Computed values

Compound, Space group, System, Method, Remark, V/N [Å3/atom], experiment
CuAl8, I4/mmm, ε_biax = +2% in the (001) plane, GGA-PBEsol, -, 15.9, -
C4H12Al2B12Cl12, P21/c, -, HSE06+D3, -, 15.7, "volume 15.47 Å³/atom (100 K, diffraction)"
VMo2Se6, P-31m, -, BEEF-vdW, -, 22.2, -
AlAs, Cmcm, -, vdW-DF2, doubtful, 21.3, AlAs (F-43m): volume 22.67 Å³/atom (diffraction)